DFT results

Measurements on C10H6Cl2N2O4 (P-1) find a volume of 11.90 Å³/atom (150 K, diffraction). With r2SCAN+D3(BJ), we obtain for C10H6Cl2N2O4 (space group P-1, #2) an atomic volume of 11.5 Å^3/atom.
Calculations on Sc2Rh4Zn2B (space group I4/mmm, #139) with r2SCAN yield a density of states within about 0.2 eV of the Fermi energy of 0.399 states/eV per atom.